Computed values

Compound, Symmetry, measured, Theory, Volume [Å³/atom]
hexagonal InCe2, #194, -, r2SCAN+rVV10, 29.4
orthorhombic PdScY2, #62, -, r2SCAN, 26.1
BaB4N4Te, P21/m, -, r2SCAN+rVV10, 15.1
VMo, P4/nmm, -, PBE, 14.5
orthorhombic NaBOTe, #36, -, r2SCAN+rVV10, 22.3
Cd4In3Ga5S16, P-4, -, r2SCAN+rVV10, 23.6
trigonal Nb3Ti2Ge3, #143, -, r2SCAN, 16.7
tetragonal Ta2CsCP2, #123, -, PBE, 23.0
Hf2Hg2O, P-3m1, -, r2SCAN, 17.7
low kalsilite (AlKSiO4), -, volume 14.32 Å³/atom (diffraction), r2SCAN, 14.4
Hf2N2Po, C2/c, -, r2SCAN+rVV10, 18.9
hexagonal Os3HfB4, #176, -, r2SCAN, 10.7
monoclinic CuAgO2, #12, CuAgO2 (R-3m): volume 12.39 Å³/atom (diffraction), r2SCAN, 12.0
GdNi2Ge2, I4/mmm, -, r2SCAN, 16.1
hexagonal Y5La4Sr, #187, -, PBE, 35.9
tetragonal OsLi, #129, -, PBE, 14.6